Simulation summary

| compound | symmetry | observed | theory | remark | result |
|---|---|---|---|---|---|
| triclinic F2 K9 O32 Si12 Y3 | #2 | - | r²SCAN | - | ∂E_g/∂p 66.7 meV/GPa; calculated derivative of the band gap with respect to ln V -3.87 eV; calculated change in the smallest direct energy gap per unit volumetric strain -3.88 eV; bulk modulus −V(∂P/∂V) 58.1 GPa |
| triclinic B10 Ca5 O30 Sn4 Ti1 | #2 | - | r²SCAN | - | ∂E_g/∂p 20.5 meV/GPa; calculated derivative of the band gap with respect to ln V -2.49 eV; bulk modulus −V(∂P/∂V) 122 GPa |
| cubic Cu1 Mg31 O32 | #221 | - | r²SCAN | - | ∂E_g/∂p -2.9 meV/GPa; calculated derivative of the band gap with respect to ln V 0.48 eV; bulk modulus −V(∂P/∂V) 167 GPa |
| rhombohedral gallium(II) sulfide | #160 | GaS (P63/mmc): bulk modulus 37 GPa | r²SCAN+rVV10 | - | ∂E_g/∂p -170 meV/GPa; calculated derivative of the band gap with respect to ln V 4.87 eV; calculated change in the smallest direct energy gap per unit volumetric strain 1.09 eV; bulk modulus −V(∂P/∂V) 28.6 GPa |
| AgIn(HPO4)2 | P21/c | - | r²SCAN | - | ∂E_g/∂p 8.8 meV/GPa; calculated derivative of the band gap with respect to ln V -0.61 eV; calculated change in the smallest direct energy gap per unit volumetric strain -0.80 eV; bulk modulus −V(∂P/∂V) 68.7 GPa |
| ScGa7N8 | Cm | - | r²SCAN | - | ∂E_g/∂p 37.0 meV/GPa; calculated derivative of the band gap with respect to ln V -6.93 eV; bulk modulus −V(∂P/∂V) 187 GPa |
| triclinic Lu4 O12 Zr3 | #2 | - | r²SCAN | - | ∂E_g/∂p 0.7 meV/GPa; calculated derivative of the band gap with respect to ln V -0.12 eV; calculated change in the smallest direct energy gap per unit volumetric strain -0.15 eV; bulk modulus −V(∂P/∂V) 174 GPa |
| InVO4 | I41/amd | InVO4 (Cmcm): bulk modulus 69 GPa (powder, synchrotron X-ray diffraction in a diamond-anvil cell); InVO4 (phase II): pressure slope of the gap 13.5 meV/GPa (optical absorption) | r²SCAN | - | ∂E_g/∂p 22.4 meV/GPa; calculated derivative of the band gap with respect to ln V -3.76 eV; calculated change in the smallest direct energy gap per unit volumetric strain -3.76 eV; bulk modulus −V(∂P/∂V) 168 GPa |
| rhombohedral Ga2 Mg1 Mn1 O6 | #146 | - | r²SCAN+U | - | ∂E_g/∂p 21.8 meV/GPa; calculated derivative of the band gap with respect to ln V -4.47 eV; calculated change in the smallest direct energy gap per unit volumetric strain -4.71 eV; d ln M/d ln V 0.45; bulk modulus −V(∂P/∂V) 205 GPa |
| monoclinic Cl1 Cu1 Se1 Te1 | #14 | - | r²SCAN+rVV10 | - | ∂E_g/∂p -30.0 meV/GPa; calculated derivative of the band gap with respect to ln V 0.63 eV; calculated change in the smallest direct energy gap per unit volumetric strain 0.20 eV; bulk modulus −V(∂P/∂V) 20.9 GPa |
| tetragonal sodium iron arsenide | #129 | bulk modulus 52.3 GPa (powder, synchrotron X-ray diffraction below 2.1 GPa) | r²SCAN | - | ∂E_g/∂p -33.7 meV/GPa; calculated derivative of the band gap with respect to ln V 1.58 eV; calculated change in the smallest direct energy gap per unit volumetric strain 1.96 eV; d ln M/d ln V 0.33; bulk modulus −V(∂P/∂V) 46.8 GPa |
| 3R-tantalum disulfide | #160 | - | r²SCAN+rVV10 | - | ∂E_g/∂p -25.2 meV/GPa; calculated derivative of the band gap with respect to ln V 0.95 eV; calculated change in the smallest direct energy gap per unit volumetric strain 0.30 eV; d ln M/d ln V 0.47; bulk modulus −V(∂P/∂V) 37.6 GPa |
| triclinic Ag5 Au3 S4 | #1 | - | r²SCAN | - | ∂E_g/∂p -30.2 meV/GPa; calculated derivative of the band gap with respect to ln V 1.35 eV; calculated change in the smallest direct energy gap per unit volumetric strain -0.82 eV; bulk modulus −V(∂P/∂V) 44.7 GPa |
| trigonal Mg1 O8 Ru2 Sr1 | #164 | - | r²SCAN | - | ∂E_g/∂p -12.8 meV/GPa; calculated derivative of the band gap with respect to ln V 0.80 eV; calculated change in the smallest direct energy gap per unit volumetric strain 0.92 eV; d ln M/d ln V 0.07; bulk modulus −V(∂P/∂V) 62.7 GPa |
| monoclinic Cu1 La1 Se3 Sn1 | #11 | - | r²SCAN+rVV10 | - | ∂E_g/∂p -91.6 meV/GPa; calculated derivative of the band gap with respect to ln V 3.56 eV; bulk modulus −V(∂P/∂V) 38.9 GPa |
| triclinic Fe1 Ga2 S1 Se3 | #1 | - | r²SCAN | - | ∂E_g/∂p -12.6 meV/GPa; calculated derivative of the band gap with respect to ln V 0.54 eV; calculated change in the smallest direct energy gap per unit volumetric strain 0.45 eV; d ln M/d ln V 0.08; bulk modulus −V(∂P/∂V) 42.9 GPa |
| clinopyroxene zinc metasilicate | - | bulk modulus 75 GPa (clinopyroxene HT-C2/c) | r²SCAN | - | ∂E_g/∂p 28.8 meV/GPa; calculated derivative of the band gap with respect to ln V -1.96 eV; bulk modulus −V(∂P/∂V) 68.1 GPa |
| monoclinic C20H22O6 | #5 | - | r²SCAN+rVV10 | - | ∂E_g/∂p -106 meV/GPa; calculated derivative of the band gap with respect to ln V 1.57 eV; calculated change in the smallest direct energy gap per unit volumetric strain 1.25 eV; bulk modulus −V(∂P/∂V) 14.9 GPa |
| triclinic Cr1 Mg1 O3 | #2 | - | r²SCAN+U | - | ∂E_g/∂p -4.1 meV/GPa; calculated derivative of the band gap with respect to ln V 0.71 eV; calculated change in the smallest direct energy gap per unit volumetric strain 0.70 eV; d ln M/d ln V 0.40; bulk modulus −V(∂P/∂V) 176 GPa |
| tetragonal Ga2 Ir1 Ni2 Rh1 Ti2 | #115 | - | r²SCAN | - | ∂E_g/∂p -1.2 meV/GPa; calculated derivative of the band gap with respect to ln V 0.25 eV; calculated change in the smallest direct energy gap per unit volumetric strain 0.39 eV; d ln M/d ln V 1.08; bulk modulus −V(∂P/∂V) 202 GPa |
| triclinic C22H30N2O12 | #2 | - | r²SCAN+rVV10 | - | ∂E_g/∂p -17.1 meV/GPa; calculated derivative of the band gap with respect to ln V 0.28 eV; calculated change in the smallest direct energy gap per unit volumetric strain 0.31 eV; bulk modulus −V(∂P/∂V) 16.6 GPa |
| monoclinic C1 Cl2 N2 Sr2 | #12 | - | r²SCAN | - | ∂E_g/∂p 91.8 meV/GPa; calculated derivative of the band gap with respect to ln V -4.14 eV; bulk modulus −V(∂P/∂V) 45.1 GPa |
| triclinic P1 S1 Sc1 Se3 | #2 | - | r²SCAN+rVV10 | - | ∂E_g/∂p -116 meV/GPa; calculated derivative of the band gap with respect to ln V 2.14 eV; calculated change in the smallest direct energy gap per unit volumetric strain 2.77 eV; bulk modulus −V(∂P/∂V) 18.4 GPa |
| orthorhombic barium chlorate | #43 | - | r²SCAN | - | ∂E_g/∂p -3.7 meV/GPa; calculated derivative of the band gap with respect to ln V 0.12 eV; calculated change in the smallest direct energy gap per unit volumetric strain 0.43 eV; bulk modulus −V(∂P/∂V) 31.6 GPa |
| triclinic Cd2 Fe1 Ge1 O4 | #1 | - | r²SCAN+U | - | ∂E_g/∂p 12.8 meV/GPa; calculated derivative of the band gap with respect to ln V -1.07 eV; calculated change in the smallest direct energy gap per unit volumetric strain -3.58 eV; d ln M/d ln V 0.03; bulk modulus −V(∂P/∂V) 83.3 GPa |
| half-Heusler TbPtSb | - | - | r²SCAN | 4f levels left out | ∂E_g/∂p 73.6 meV/GPa; calculated derivative of the band gap with respect to ln V -8.01 eV; calculated change in the smallest direct energy gap per unit volumetric strain -8.01 eV; bulk modulus −V(∂P/∂V) 109 GPa |
| triclinic Au1 O6 Y3 | #2 | - | r²SCAN | - | ∂E_g/∂p 20.8 meV/GPa; calculated derivative of the band gap with respect to ln V -3.11 eV; calculated change in the smallest direct energy gap per unit volumetric strain -2.43 eV; bulk modulus −V(∂P/∂V) 150 GPa |
| CoSeO3·H2O | P21/c | - | r²SCAN+U+rVV10 | - | ∂E_g/∂p -29.0 meV/GPa; calculated derivative of the band gap with respect to ln V 0.79 eV; calculated change in the smallest direct energy gap per unit volumetric strain 0.95 eV; d ln M/d ln V 0.03; bulk modulus −V(∂P/∂V) 27.4 GPa |
| orthorhombic Ge3 O4 | #55 | - | r²SCAN | - | ∂E_g/∂p -109 meV/GPa; calculated derivative of the band gap with respect to ln V 6.85 eV; calculated change in the smallest direct energy gap per unit volumetric strain 5.56 eV; bulk modulus −V(∂P/∂V) 62.7 GPa |
| monoclinic Na1 O8 S2 Tm1 | #11 | - | r²SCAN | 4f levels left out | ∂E_g/∂p -32.0 meV/GPa; calculated derivative of the band gap with respect to ln V 1.16 eV; bulk modulus −V(∂P/∂V) 36.4 GPa |
| tetragonal Cl4 K2 Ni1 | #139 | - | r²SCAN+U+rVV10 | - | ∂E_g/∂p -0.8 meV/GPa; calculated derivative of the band gap with respect to ln V 0.02 eV; calculated change in the smallest direct energy gap per unit volumetric strain -0.86 eV; d ln M/d ln V 0.04; bulk modulus −V(∂P/∂V) 30.1 GPa |
| Ca2BiRhO6 | P21/c | - | r²SCAN | - | ∂E_g/∂p 33.3 meV/GPa; calculated derivative of the band gap with respect to ln V -4.91 eV; calculated change in the smallest direct energy gap per unit volumetric strain -5.20 eV; bulk modulus −V(∂P/∂V) 147 GPa |